Within vdW-DF3-opt1, Nb2MoRu [Fm-3m] is found to have an average volume per atom of 16.0 Å³/atom.
Measurements on unstrained InSe (rhombohedral, R3m) find a smallest direct gap of 1.35 eV. gamma-InSe [R3m] (+1.5% shear strain between [1-100] and [0001]) was studied in HSE06+D3, where its theoretical Eg^dir equals 1.220 eV, its E_strained − E_unstrained equals 0.116 meV atom⁻¹ and its shear stress component equals 0.084 GPa.
Within PET-OMat-S (machine-learned potential), orthorhombic zirconium tin carbide (ZrSn2C3) [Imm2] is found to have a compression modulus of 126 GPa.
In experiments on unstrained GeS (Pnma), the smallest direct gap is 1.6 eV (single crystal, room-temperature absorption). orthorhombic GeS [Pnma] (+0.8% uniaxial strain along [001]) was studied in TM, where its theoretical Eg^dir equals 1.212 eV.
Within r2SCAN, orthorhombic K4Cu4SeS3 [Imm2] is found to have an average volume per atom of 22.1 Å³/atom.
Within PET-MAD-S 1.6+D3(BJ) (machine-learned potential), ZnBr2 [P-3m1] (remark: without LO-TO splitting) is found to have a highest optical phonon frequency at Γ of 197 cm⁻¹.
Within r2SCAN, rhombohedral barium lutetium oxide (Ba3Lu4O9) [R32] is found to have a direction-averaged hole mass mh (harmonic mean) of 1.048 m0.
Within LDA, InGaAlP3 [Imm2] is found to have an average volume per atom of 21.4 Å³/atom.